Simulation summary

Q: What does LDA give for RbCuTiN2 [P-4m2] (-1.5% uniaxial strain along [100])?
A: The calculated smallest direct gap is 1.089 eV.

Task: estimate the PBE result for Zn₆SeSTe₄ [C222].
Answer: calculated smallest direct gap 0.949 eV

Q: What does HSE06 give for LaAlO3 [P3m1]?
A: The calculated smallest direct gap is 4.366 eV.
As measured, LaAlO3 (perovskite, R-3c) has a band gap of 5.6 eV.

Q: What does PBEsol0 give for CdI2-type tin(IV) selenide?
A: The calculated smallest direct gap is 2.008 eV.
As measured, SnSe2 (P-3m1) has a smallest direct gap of 1.62 eV (CdI2 type, single crystal, 300 K, forbidden direct transitions, optical absorption edge).

Q: What does GW (G0W0@PBE) give for the tungsten molybdenum oxide WMoO$_{6}$ [Amm2]?
A: The calculated smallest direct gap is 2.919 eV.

Q: What does HSE06@PBE give for rubidium fluosilicate [Fm$\bar{3}$m] (in the unit cell of K$_{2}$SiF$_{6}$)?
A: The calculated smallest direct gap is 10.22 eV.

Q: What does HSE06@PBE give for the strontium hafnium zirconium oxide Sr$_{2}$HfZrO$_{6}$ [Pmm2]?
A: The calculated smallest direct gap is 5.751 eV.

Q: What does HSE06@PBE give for LiNbO3-type zinc metagermanate [R3c] (+2% (10$\bar{1}$0) biaxial strain)?
A: The calculated smallest direct gap is 2.674 eV.

Task: estimate the HSE06@PBE result for the indium yttrium aluminum nitride InY$_{2}$AlN$_{4}$ [P$\bar{4}$m2] (uniaxial [100] strain of +0.5%).
Answer: calculated smallest direct gap 1.813 eV

Task: estimate the LDA result for Ga$_{2}$TeSe [P$\bar{6}$m2] (uniaxial [11$\bar{2}$0] strain of -1%) (remark: doubtful: the gap is so narrow that the bands may be crossed or inverted).
Answer: calculated smallest direct gap 0.093 eV
Measurements on GaTe0.5Se0.5 (alloy, monoclinic, C2/m) find a band gap of 1.8 eV (nanostructure, photoluminescence).

Task: estimate the GLLB-SC result for the yttrium scandium indium nitride YScInN$_{3}$ [I4mm] (-1% (100) biaxial strain).
Answer: calculated smallest direct gap 2.234 eV

Task: estimate the PBE0@PBE result for SnGe$_{2}$S$_{3}$ [Cm].
Answer: calculated smallest direct gap 2.088 eV

Task: estimate the HSE06@PBE result for the mercury zinc sulfide HgZnS$_{2}$ [P2] (uniaxial [001] strain of +2.4%).
Answer: calculated smallest direct gap 1.354 eV

Task: estimate the HSE06@PBE result for the potassium silver selenide K$_{5}$AgSe$_{3}$ [P$\bar{6}$2m].
Answer: calculated smallest direct gap 1.978 eV

Task: estimate the PBEsol result for hafnium oxysulfide [P2$_{1}$3].
Answer: calculated smallest direct gap 3.475 eV

Task: estimate the PBE result for In2GaAlO6 [R3] (+2% uniaxial strain along [0001]).
Answer: calculated smallest direct gap 1.906 eV

Task: estimate the HSE03 result for the zirconium hafnium oxide ZrHf$_{3}$O$_{8}$ [Cmmm].
Answer: calculated smallest direct gap 5.302 eV

Q: What does PBE0@PBE give for P-gold monobromide (uniaxial [100] strain of -3%)?
A: The calculated smallest direct gap is 3.106 eV.

Task: estimate the GW (G0W0@PBEsol) result for the potassium lanthanum titanium oxide KLaTi$_{2}$O$_{6}$ [P4/mmm] (Amm2 symmetry before relaxation).
Answer: calculated smallest direct gap 3.651 eV

Task: estimate the PBEsol result for a 2D form of tungsten molybdenum selenide WMoSe$_{4}$.
Answer: calculated smallest direct gap 1.554 eV

Task: estimate the GW (G0W0@LDA) result for zinc-blende tin carbide.
Answer: calculated smallest direct gap 1.384 eV

Task: estimate the HSE06@PBE result for the gallium aluminum nitride GaAlN$_{2}$ [P3m1].
Answer: calculated smallest direct gap 3.775 eV

Task: estimate the r2SCAN result for a 2D form of Pt$_{2}$SSe$_{3}$.
Answer: calculated smallest direct gap 1.786 eV

Task: estimate the PBE result for CdPbSeTe [P3m1].
Answer: calculated smallest direct gap 1.375 eV

Task: estimate the HSE06@PBE result for Ca$_{2}$BrI$_{3}$ [P3m1].
Answer: calculated smallest direct gap 5.264 eV

Q: What does HSE06@PBE give for aluminum nitride (uniaxial [11$\bar{2}$0] strain of -3%)?
A: The calculated smallest direct gap is 5.556 eV.
As measured, unstrained AlN (2H, P63mc) has a band gap of 6.2 eV (direct).

Task: estimate the r2SCAN result for WMo3S6Se2 [P3m1].
Answer: calculated smallest direct gap 1.116 eV

Q: What does HSE06 give for Mo$_{2}$SSe$_{3}$ [Pmn2$_{1}$] (-2.4% (001) biaxial strain)?
A: The calculated smallest direct gap is 1.608 eV.

Task: estimate the TPSS result for h-BN [P63/mmc] (-0.5% biaxial strain in the (0001) plane).
Answer: calculated smallest direct gap 3.713 eV
Experiment gives BN (hexagonal (h-BN), P63/mmc) a smallest direct gap of 6.4 eV (film, 300 K, photocurrent spectroscopy).

Q: What does r2SCAN give for CdZnSSe [P3m1] (uniaxial [0001] strain of -1.6%)?
A: The calculated smallest direct gap is 1.218 eV.
Measurements on Cd0.5Zn0.5S0.5Se0.5 (wurtzite, P63mc) find a band gap of 2.45 eV (film, 300 K, optical transmission).

Q: What does B3PW91 give for Ge$_{4}$SSe$_{2}$Te [Pm] (-2.25% [010] uniaxial strain, lateral dimensions fixed)?
A: The calculated smallest direct gap is 1.632 eV.

Task: estimate the HSE06@PBE result for the cesium lanthanum sulfide CsLaS$_{2}$ [R$\bar{3}$m] (+3% (0001) biaxial strain, out-of-plane dimension fixed).
Answer: calculated smallest direct gap 3.596 eV